BiTh2N2 (I4/mmm): theory against experiment

Volume
- calculated, HSE06: 23.25 Å³/atom
- calculated, SCAN: 23.16 Å³/atom
- calculated, r2SCAN+rVV10: 23.05 Å³/atom
- calculated, PBEsol: 22.56 Å³/atom
- calculated, optB86b-vdW: 23 Å³/atom
- calculated, PET-OMat-S (machine-learned potential): 23.65 Å³/atom
- calculated, PBE: 23.53 Å³/atom
- calculated, r²SCAN: 23.42 Å³/atom
- calculated, the RPA on the volume (on r2SCAN's orbitals): 23.05 Å³/atom
- measured: 22.62 Å³/atom (diffraction)

Density
- calculated, r2SCAN+rVV10: 10.1 g/cm³
- calculated, PBEsol: 10.32 g/cm³
- calculated, HSE06: 10.01 g/cm³
- calculated, r²SCAN: 9.94 g/cm³
- calculated, PBE: 9.89 g/cm³
- measured: 10.3 g/cm³ ((Na0.25Bi0.75)2O2Cl type, X-ray density)

Lattice constant a
- calculated, r²SCAN: 4.071 Å
- measured: 4.075 Å ((Na,Bi)2O2Cl type)